When ordered MgTe0.25Se0.75 [Pm-3m] (+2% biaxial strain in the (111) plane, other dimensions held) is calculated with TASK, the calculated minimum direct band gap is 3.218 eV. When BiScZr [P4/nmm] is calculated with GGA-PBEsol, the cell length a is 4.225 Å, the c-axis length is 7.935 Å, the crystal density is 8.094 g/cm³ and the mean nearest-neighbor separation is 2.980 Å. When BPt [Pnma] is calculated with TM, the cell volume per atom is 11.2 A^3/atom. Measurements on BPt (P63/mmc) find a volume of 9.91 Å³/atom (diffraction). When AsGePZn [R3m] (at 1 GPa) is calculated with HSE, the calculated VBM–CBM gap is 0.00 eV. We ran PET-MAD-S 1.6 (machine-learned potential) on AsAu2BiCa2 [P3m1] and found that its second-order elastic constant C44 is 24.11 GPa, its ν_VRH is 0.299, its polycrystalline longitudinal sound velocity is 3.103 km s⁻¹, its S-wave velocity of the polycrystalline material is 1.662 km s⁻¹ and its Debye temperature from elastic constants is 190.2 K. When Rb2TeS2 [Cmc21] (+2% biaxial strain in the (001) plane) is calculated with DFT-LDA, the cell volume per atom is 30.1 A^3/atom. When ReS3SeV [P3m1] (on the lattice of WReS3Se) is calculated with rVV10 (remark: doubtful: the cells may be in different spin or electronic states, so their differences needn't come from the stated change; without LO-TO splitting), the highest phonon wavenumber at q = 0 (without LO–TO splitting) is 411 cm-1. When CuNiPdSn2 [P3m1] is calculated with r²SCAN, the cell volume per atom is 17.2 A^3/atom. When AsOS2Sb [Cmc21] is calculated with BEEF-vdW (remark: doubtful: it relaxed to a cell whose proportions differ from the given one's by over 8%), the cell volume per atom is 23.6 A^3/atom. We ran HSE on CaScSe2 [P4/mmm] (remark: doubtful: it includes the strain energy of another functional's geometry) and found that its E_f is -1.89 eV per atom. We ran DFT-LDA on AsB4N2P [P3m1] and found that its cell volume per atom is 9.0 A^3/atom. We ran r²SCAN on CuGaHg2SSeTe2 [P1] and found that its crystal density is 6.853 g/cm³, its mean nearest-neighbor separation is 2.476 Å, its cell length a is 5.946 Å, its lattice parameter b is 5.982 Å, its c-axis length is 7.417 Å and its average nearest-neighbor distance around Te (CN = 4) is 2.718 Å. When Y2ScAlO6 [C2/m] is calculated with HSE, the crystal density is 5.111 g/cm³, the mean nearest-neighbor separation is 1.983 Å, the cell length a is 9.324 Å, the lattice parameter b is 5.382 Å, the c-axis length is 5.374 Å and the β (conventional cell) is 123.6 degrees. When Cu2MgGeS2Te2 [Fmm2] is calculated with HSE (remark: doubtful), the conduction-band effective mass is 0.18 m_0. We ran HSE on CaCdNaSb [F-43m] and found that its calculated VBM–CBM gap is 0.26 eV. When AgBeNaSe4Si [I-4] (-2.4% uniaxial strain along [110]) is calculated with HSE, the calculated minimum direct band gap is 2.728 eV.